DFT results

compound; space group; system; functional; remark; result; experiment
Sc₃AgIn₂(110) surface; P4/mmm, no. 123; 4.7 Å thick layer; DFT-PBEsol; -; DOS within ~0.2 eV of EF 1.248 states/eV per atom; -
Ta₂PdS₆; C2/m, no. 12; -; optB88-vdW; -; DOS within ~0.4 eV of EF 0.136 states/eV per atom; -
KMnSbCl₆; P312, no. 149; -; RS-DDH; -; "calculated largest Eg near the Fermi energy 5.234 eV; calculated E_gap (HOMO-LUMO) 5.234 eV; largest local magnetic moment (spin contribution) 4.582 μ_B"; -
Mn₂Ni₉Sb; P4/mmm, no. 123; -; DFT-PBEsol; -; "cell parameter a 3.583 Å; c-axis lattice parameter 10.60 Å"; -
ordered Hg₀.₄Zn₀.₆S₀.₆Se₀.₄; R3m, no. 160; point defect Br_Se (site 1 of 2), 1/8 substitution; r²SCAN+SOC; doubtful: it includes the strain energy of another functional's geometry; substitution energy 0.47 eV; -
SrCu₂O₃; Cmmm, no. 65; -; DFT-r2SCAN; -; "cell parameter a 3.934 Å; b 11.46 Å; c-axis lattice parameter 3.511 Å"; a = 3.93 Å (290 K, powder X-ray diffraction, on the paper's own axes)
Cu₅Si(101̄0) surface; P6̄2m, no. 189; 11.4 Å thick layer; DFT-HSE06; -; DOS within ~0.2 eV of EF 0.277 states/eV per atom; -
Mo8Ru; I4/mmm; (110) surface, 19.8 Å film; DFT-r2SCAN; -; DOS within ~0.2 eV of EF 0.938 states/eV per atom; -
CdHgZnTe₃; P3m1, no. 156; point defect Zn_Hg× (site 1 of 2), calculated in a cell of 36 atoms; DFT-HSE06; -; "mean outward displacement of first-shell atoms from the defect site -0.134 Å; maximum host-atom displacement 0.149 Å"; -
W; Im-3m; Pd substituting for W, 1 in 32; SOGGA11; -; DOS within ~0.4 eV of EF 0.529 states/eV per atom; -
Ni₂Se₃(0001) surface; R3̄c, no. 167; 7.8 Å thick layer; DFT-r2SCAN; -; DOS within ~0.4 eV of EF 0.643 states/eV per atom; -
MgYCu; Pbcm, no. 57; point defect Au_Mg, 1/8 substitution; optB88-vdW; -; DOS within ~0.4 eV of EF 0.692 states/eV per atom; -
BaLaMn2S5; P4/mmm; neutral S vacancy (site 1 of 2), 36-atom cell; DFT-r2SCAN; not the ground state; "DOS within ~0.4 eV of EF 0.101 states/eV per atom; electron spin polarization in an energy window around EF 14.64 %; total spin magnetic moment of the cell 37.99 μ_B; largest local magnetic moment (spin contribution) 4.298 μ_B"; -
Zr₂NiCu(010) surface; P2₁/m, no. 11; 6.2 Å thick layer; r²SCAN+rVV10; -; γ_surf 2.20 J m⁻²; -
RuIr₅; P4/mmm, no. 123; -; DFT-r2SCAN; -; "cell parameter a 2.711 Å; c-axis lattice parameter 11.50 Å; density 20.87 g cm⁻³; mean distance to the closest neighbouring atom 2.699 Å; minimum nearest-neighbour distance 2.688 Å"; -
Au₂SnBi; -; slab cut parallel to the (001) plane, t_film ≈ 8 Å, surface ∥ parent {10-10}_hex; DFT-PBEsol; -; "cell parameter a 4.376 Å; b 5.540 Å; mean distance to the closest neighbouring atom 2.798 Å; vertical distance between the top and bottom atoms 6.258 Å"; -
CuMn4GaSe8; I-4m2; -; DFT-HSE06; -; largest local magnetic moment (spin contribution) 4.131 μ_B; -
GeSbSe; C2/m, no. 12; two-dimensional structure, 1 layer thick; vdW-DF3-opt1; -; calculated energy band gap 0.25 eV; -
TaMo; C2/m; (010) surface, 6.8 Å film; DFT-r2SCAN; -; DOS within ~0.2 eV of EF 0.970 states/eV per atom; -
Ba₂PdGe; R3m, no. 160; -; WC; doubtful: it includes the strain energy of another functional's geometry; heat of formation -0.62 eV atom⁻¹; -
Lu₂Sc₂CS₃; Cmmm, no. 65; -; DFT-HSE06; -; calculated energy band gap 0.00 eV; -
FrGaS2; C2/c; (001) surface, 8.2 Å film; DFT-HSE06; -; "mean distance to the closest neighbouring atom 2.556 Å; slab thickness between the outermost nuclei 7.356 Å; minimum nearest-neighbour distance 2.095 Å"; -
Sc₆Bi₃Te₂S; C2/m, no. 12; -; TM; -; DOS within ~0.4 eV of EF 0.532 states/eV per atom; -
cubic perovskite BaMoO₃; -; point defect As_O, 1/24 substitution; MS1; doubtful: it includes the strain energy of another functional's geometry; substitution energy 6.94 eV; -
HfNH(110) surface; F4̄3m, no. 216; 10.4 Å thick layer; DFT-r2SCAN; -; γ_surf 1.62 J m⁻²; -
Ti₃Nb₂(001) surface; I4/mmm, no. 139; 21.8 Å thick layer; DFT-r2SCAN; -; vacuum work function 3.36 eV; -
Pt₉CuSn₂; P4/mmm, no. 123; point defect Au_Pt (site 4 of 4), 1/18 substitution; DFT-PBEsol; -; substitution energy 0.26 eV; -
CaPdMnGe₂; I4̄m2, no. 119; -; MS0; -; magnetic moment per atom 0.73 Bohr magnetons per atom; -
Ti₄Co₃; R3̄, no. 148; point defect v_Ti× (next to 7 Co and 7 Ti), supercell of 28 atoms, under titanium-rich conditions; DFT-r2SCAN; doubtful; formation enthalpy 0.25 eV; -
V₆PtGa; Pm3̄, no. 200; point defect Va_Pt×, calculated in a cell of 32 atoms; DFT-r2SCAN; -; DOS within ~0.4 eV of EF 1.188 states/eV per atom; -
Cs2SrMnBr6; P-3m1; neutral Li interstitial, 30-atom cell, from the pure elements; DFT (LDA); doubtful: it includes the strain energy of another functional's geometry; formation enthalpy -0.01 eV; -
CsVI₃(101̄0) surface; P6₃/mmc, no. 194; 6.9 Å thick layer; r²SCAN+D3(BJ)-ATM; not the ground state; conduction band minimum below the vacuum level 2.21 eV; -